Calculated properties

formula & space group & system & method & remark & result & experimental value \\
\hline
BaSr$_{2}$Tl$_{3}$S$_{3}$Cl$_{3}$ & Cm & +1% (001) biaxial strain & DFT-PBEsol & - & mean atomic volume 31.2 Å³/atom & - \\
half-Heusler LuPdBi & - & - & DFT-PBEsol & - & wavenumber of the lowest-lying optical phonon at the Brillouin zone centre (negative if imaginary) 117.2 cm-1 & - \\
Ga$_{2}$AlIn$_{2}$Sb$_{5}$ & R3m & - & hybrid DFT (HSE06) & - & theoretical E$_{g}$ (direct) 0.472 eV & - \\
Te & P3121 & -0.5% uniaxial strain along [0001] & hybrid DFT (HSE06) & - & mean atomic volume 36.6 Å³/atom & unstrained Te (P3121): volume = 34.00 Å³/atom (diffraction) \\
Ag$_{2}$SeI$_{4}$ & I4/m & at the lattice parameters of Ag$_{2}$TeI$_{4}$ & hybrid DFT (HSE06) & - & theoretical bandgap energy 2.25 eV & - \\
La$_{2}$Al$_{3}$Ga & Pmm2 & - & hybrid DFT (HSE06) & - & E$_{form}$ -0.64 eV atom⁻¹ & - \\
Nb$_{3}$Ta$_{2}$Mo & Amm2 & - & PET-OMat-S (machine-learned potential) & - & mean atomic volume 17.8 Å³/atom & - \\
LuScN$_{2}$ & C2/m & - & HISS & - & mean atomic volume 12.3 Å³/atom & - \\
In3AlAs2Sb2 & Pmm2 & +3% uniaxial strain along [010] & DFT (r2SCAN) & - & longest Sb–X distance (X = first-shell neighbor) 2.811 Å; average transverse strain -0.829 % & - \\
CsBaAs & P4/nmm & - & PET-OMat-S+D3(BJ) (machine-learned potential) & without LO-TO splitting & ω$_{max}$(Γ) 118 cm-1 & - \\
TaVAl & Imma & - & PBEsol+DMFT & - & max. long-lived d moment (PM state) 0.243 μ_B; largest instantaneous d-shell magnetic moment 1.881 μ_B; quasi-particle mass in units of the bare band mass 1.161 & - \\
Na$_{2}$NiZnO$_{4}$ & P2/m & - & DFT (r2SCAN) & - & electronic DOS in a window of about ±0.2 eV centered on the Fermi energy 0.266 states/eV per atom & - \\
SrNbNO$_{2}$ & I4cm & - & r2SCAN+rVV10 & - & mean atomic volume 13.2 Å³/atom & - \\
LaSeCl & F$\bar{4}$3m & - & evGW@r2SCAN & - & theoretical E$_{g}$ (direct) 5.415 eV & - \\
CdBe3STe3 & R3m & - & DFT-PBEsol & - & mean atomic volume 22.7 Å³/atom & - \\
AlSe & R$\bar{3}$m & - & r2SCAN+D3(BJ) & - & density 3.527 g/cc; average nearest-neighbor distance ⟨d$_{NN}$⟩ 2.445 Å; a-axis lattice constant 3.751 Å; unit cell dimension c 24.56 Å; avg. NN distance at the Se site (3 neighbors) 2.445 Å & - \\
Ca$_{3}$ZnSn$_{2}$ & P4/mmm & - & BEEF-vdW & - & E$_{form}$ -0.50 eV atom⁻¹ & - \\
Pd$_{2}$CuIn & P4/mmm & - & BLYP & - & electronic DOS in a window of about ±0.2 eV centered on the Fermi energy 0.249 states/eV per atom; mean Fermi velocity ⟨v$_{F}$⟩ 6.007 10⁵ m/s & - \\
SrSn$_{2}$Ge$_{2}$ & P$\bar{3}$m1 & - & DFT-PBEsol & - & ρ$_{0λ}$ along c 87.25 10⁻¹⁶ Ω m² & - \\
YSAt & P2$_{1}$/m & - & HLE16 & doubtful & harmonic average of the effective mass of holes over crystal directions 0.829 mₑ & - \\
Hf$_{5}$Pt$_{3}$ & P$\bar{4}$m2 & - & PET-MAD-S 1.6 (machine-learned potential) & - & mean atomic volume 18.5 Å³/atom & - \\
AgCaScF$_{6}$ & P3 & - & hybrid DFT (HSE06) & - & bulk modulus 96 GPa & - \\
TaFeRh$_{2}$ & P4/mmm & at the lattice parameters of TaRuRh$_{2}$ & DFT (LDA) & - & theoretical bandgap energy 0.00 eV & - \\
LaAg5 & P6/mmm & - & optB88-vdW & - & mean atomic volume 21.7 Å³/atom & - \\
Be2CdHgSe4 & I-4 & - & PET-OMat-S+D3(BJ) (machine-learned potential) & without LO-TO splitting & ω$_{max}$(Γ) 508 cm-1 & - \\
Be$_{3}$CdS$_{2}$Se$_{2}$ & R3m & at the lattice parameters of Be$_{3}$ZnS$_{2}$Se$_{2}$ & DFT-PBEsol & without LO-TO splitting & ω$_{max}$(Γ) 659 cm-1 & - \\
Sc$_{2}$Co$_{3}$Ga & R$\bar{3}$m & pressurized to 2.5 GPa & DFT (r2SCAN) & - & wavenumber of the lowest-lying optical phonon at the Brillouin zone centre (negative if imaginary) 93.23 cm-1 & - \\
Pt$_{9}$CdIn$_{2}$ & P$\bar{3}$m1 & - & MS-PBEl & - & electronic DOS in a window of about ±0.4 eV centered on the Fermi energy 0.698 states/eV per atom; ΔE$_{mix}$ vs. Pm$\bar{3}$m Pt$_{3}$In and Pm$\bar{3}$m Pt$_{3}$Cd -1.154 meV atom⁻¹ & - \\
Cu$_{2}$SiSe$_{3}$ & Imm2 & pressurized to 2 GPa & optB88-vdW & - & mean atomic volume 21.5 Å³/atom & - \\
InYO$_{2}$ & P6$_{3}$/mmc & - & rev-vdW-DF2 & - & electronic DOS in a window of about ±0.2 eV centered on the Fermi energy 0.206 states/eV per atom & - \\
WMo$_{3}$Se$_{8}$ & P$\bar{6}$m2 & uniaxial strain ε = -0.75% along [11$\bar{2}$0] & HSE06+D3(BJ) & - & mean atomic volume 18.8 Å³/atom & - \\
CaAgSiGe$_{2}$ & I4mm & - & DFT (LDA) & - & electronic DOS in a window of about ±0.2 eV centered on the Fermi energy 0.262 states/eV per atom & - \\